DFT results

Crystal & Space group & Case & experiment & Functional & Result \\
\hline
C2 Si1 Ti1 & P3m1 & - & - & HSE06 hybrid DFT & calculated band gap E$_g$ 1.6 eV \\
β-FeB & - & (001) plane strained biaxially by +0.8% & unstrained FeB (Pnma): ordered moment = 1.1 μB (for Fe, 4 K, magnetisation) & DFT-LDA & DOS within ~0.2 eV of E$_F$ 0.836 states/eV per atom; spin polarization near the Fermi level -76.49 %; largest atomic spin magnetic moment 1.132 μB \\